DFT results

Q: What does PET-OMat-S+D3(BJ) (machine-learned potential) give for neutral Mg on the Cd site (Mg_Cd) (site 3 of 4) in ordered Mg0.2Cd0.8Se (space group Cm, #8) (30-atom host supercell, chemical potentials taken from the elemental phases)?
A: The formation energy is -1.33 eV.

Q: What does r2SCAN give for a neutral Te self-interstitial (Te_i) in MnTe (space group P-3m1, #164) (36-atom simulation cell)?
A: The density of states N(E) averaged over approximately E_F ± 0.4 eV is 0.238 states/eV per atom, the spin polarization near E_F is 1.96 %, the cell spin magnetic moment is 0.936 μ_B and the largest on-site spin moment is 4.156 μ_B.

Task: estimate the Stillinger-Weber (force field) result for Hg2ZnTe3 (space group Imm2, #44) (remark: without LO-TO splitting).
Answer: top zone-centre optical mode 259 cm^-1

Task: estimate the PBE result for In substituting for Pt in a sheet of PtTe2 (8.33% In).
Answer: work function Φ 4.83 eV

Task: estimate the r2SCAN result for a neutral Te vacancy (V_Te) (next to 3 Ge and 3 Sb) in a sheet of GeSb2Te4 (28-atom simulation cell).
Answer: computed widest DOS gap near the Fermi level E_F 0.361 eV and computed gap between the highest occupied and lowest unoccupied levels 0.361 eV

Q: What does LDA give for an atomically thin sheet of CdI2-type VTe2 (2 layers thick) (remark: doubtful)?
A: The work function Φ is 4.79 eV.
Measurements on VTe2 (P-3m1) find a work function of 4.7 eV (film, 1 layer, (001) face, 300 K, synchrotron photoemission).

Task: estimate the PBE result for marcasite-type RuAs2 (100) (space group Pnnm, #58) (thickness t = 5.4 Å).
Answer: specific surface energy 1.89 J m-2

Task: estimate the PBEsol result for SrCaCd4Sb4 (010) (space group C2/m, #12) (thickness t = 9.4 Å).
Answer: electron affinity (EA) 3.35 eV

Task: estimate the PBEsol result for TiW (010) (space group Cmmm, #65) (thickness t = 4.5 Å).
Answer: mean nearest-neighbour distance 2.602 Å, separation of the film's two opposite outermost atomic planes 2.185 Å and shortest interatomic distance d_min 2.513 Å

Task: estimate the SevenNet-0 (machine-learned potential) result for InGa3Al2As4N2 (space group Cm, #8).
Answer: Voigt–Reuss–Hill shear modulus 22.60 GPa, VRH Young's modulus 60.11 GPa, highest Gamma-point phonon wavenumber of the calculated cell 584.9 cm^-1 and excess enthalpy over a mechanical mixture of Cm InGa3Al2N6 and Cm InGa3Al2As6 233.1 meV/atom

Task: estimate the RPBE result for CoPd3Ge2Si2 (space group Pm, #6).
Answer: density of states N(E) averaged over approximately E_F ± 0.4 eV 0.323 states/eV per atom

Q: What does vdW-DF-C09 give for YSiGeTaO8 (space group I-4, #82) (remark: doubtful: it includes the strain energy of another functional's geometry)?
A: The enthalpy of formation is -2.90 eV per atom.

Task: estimate the PBEsol result for PtCu3 (space group C2/m, #12).
Answer: enthalpy of formation -0.10 eV per atom
Measurements on PtCu3 (Pm-3m) find a formation enthalpy of -43.19 kJ/mol (powder, direct synthesis calorimetry).

Task: estimate the PBE result for an atomically thin sheet of TiMoTe4.
Answer: work function Φ 5.06 eV

Q: What does PBE give for Zr3VO8 (001) (space group Immm, #71) (thickness t = 3.4 Å)?
A: The specific surface energy is 1.45 J m-2.

Task: estimate the PET-OMat-S (machine-learned potential) result for B2 CoGa (110) (thickness t = 6.1 Å).
Answer: specific surface energy 1.37 J m-2

Q: What does MACE-MPA-0 (machine-learned potential) give for Sr2HfTiO6 (space group I4/m)?
A: The volume is 13.1 Å^3/atom.

Q: What does PBE give for VNbS4 (space group Cmmm, #65)?
A: The computed bandgap energy is 0.00 eV.

Q: What does PBEsol give for collapsed tetragonal CaFe2As2 (100) (space group I4/mmm, #139) (thickness t = 5.9 Å) (remark: doubtful)?
A: The work function Φ is 4.09 eV.
As measured, CaFe2As2 (122-type iron arsenide, I4/mmm) has a work function of 2.7 eV ((001) face, photoemission spectroscopy).

Task: estimate the PBEsol result for a Sn-on-P substitution (Sn_P) in Al3PSb2 (space group Cm, #8) (1 out of 5) (remark: doubtful).
Answer: substitution energy E_sub 1.87 eV

Task: estimate the PBE+D3(BJ) result for a sheet of H4MgCdO4 (space group C2/m) (1 layer).
Answer: electron affinity (EA) 1.66 eV

Task: estimate the PBE result for the (100) surface of MoAs2 (space group C2/m) (4.0 Å film).
Answer: computed bandgap energy 0.00 eV
Measurements on bulk MoAs2 (C2/m) find a band gap of 0 eV (a metal, no gap).

Q: What does r2SCAN give for a slab model of the (101) surface of CuO (~8 Å thick)?
A: The work function Φ is 5.46 eV.

Task: estimate the LDA result for the neutral F interstitial (F_i) in InGaO3 (space group P6_3/mmc, #194) (30-atom host supercell, chemical potentials taken from the elemental phases) (remark: doubtful: it includes the strain energy of another functional's geometry).
Answer: formation energy -0.34 eV

Task: estimate the LDA result for ordered Cd0.2Zn0.8Te (11-20) (space group R3m, #160) (thickness t = 6.5 Å).
Answer: electron affinity (EA) 3.58 eV

Task: estimate the PBE result for a (100) film of RuCoSi2 (about 9 Å thick, with Ir for the outermost Ru).
Answer: work function Φ 4.68 eV

Q: What does PBE give for a neutral Al-on-P antisite (next to 1 Al and 3 Ga) in GaAlP2 (space group R3m) (28-atom cell) (remark: doubtful: the moment doesn't fit the electron count, so bands are partly filled on this k-mesh)?
A: The cell spin magnetic moment is 1.839 μ_B and the largest on-site spin moment is 0.131 μ_B.

Task: estimate the HSE06@PBE result for the (0001) surface of SnO2 (space group P3221) (6.3 Å film).
Answer: IP 9.13 eV
Measurements on SnO2 (P42/mnm) find an ionisation energy of 8.6 eV.

Q: What does rev-vdW-DF2 give for a Bi-on-S substitution (Bi_S) (next to 3 Mo) in MoZrS4 (space group P-6m2, #187) (1 out of 16) (remark: doubtful: it includes the strain energy of another functional's geometry)?
A: The substitution energy E_sub is 1.93 eV.

Q: What does revPBE give for C substituting for P in MoP (space group P63/mmc) (25% C)?
A: The density of states N(E) averaged over approximately E_F ± 0.4 eV is 0.419 states/eV per atom.

Task: estimate the LDA result for the (110) surface of gray tin (Sn) (7.1 Å layer with hydrogen surface passivation).
Answer: nucleus-to-nucleus film thickness excluding hydrogen atoms 4.471 Å and d_min (non-H atoms only) 2.777 Å

Q: What does PBEsol give for Ge3Si5 (space group Cm)?
A: The orientationally averaged effective hole mass (harmonic average) is 0.166 m_e.